First-principles data

B3 CaTe, non-spin-polarized
functional: r2SCAN+rVV10
atomic volume: 43.8 Å^3/atom
measured: CaTe (Fm-3m): volume = 31.93 Å³/atom (diffraction)

tetragonal Ba2TmCu3O6 (P4/mmm, No. 123)
functional: r2SCAN meta-GGA
remark: 4f levels left out
theoretical direct gap Eg^dir: 0.63 eV

rhombohedral TiVN2 (R-3m, No. 166)
functional: r2SCAN meta-GGA
net spin moment: 0.00 μB per atom

orthorhombic Mo5N8 (Cmcm, No. 63)
functional: DFT (PBEsol)
density ρ: 5.89 g cm⁻³
E_compound − E_competing phases: 226 meV/atom

tetragonal Al2WO6 (P4_2/mnm, No. 136)
functional: HSE06 hybrid DFT
HSE06 bulk modulus: 241 GPa
shear modulus calculated with the HSE06 hybrid functional: 146 GPa
Young's modulus E from the HSE06 hybrid functional: 364 GPa

orthorhombic LiCuCdGeSe2S2 (Pmn2_1, No. 31)
functional: r2SCAN+rVV10
rigidity modulus: 19 GPa
Young's modulus: 51 GPa

triclinic ZnGa19Nb4PO40 (P1, No. 1)
functional: HSE06 hybrid DFT
theoretical band gap: 1.80 eV

(11-20) hexagonal ScFe3Si2 surface (P6/mmm, No. 191)
functional: r2SCAN meta-GGA
specific surface energy: 2.21 J m-2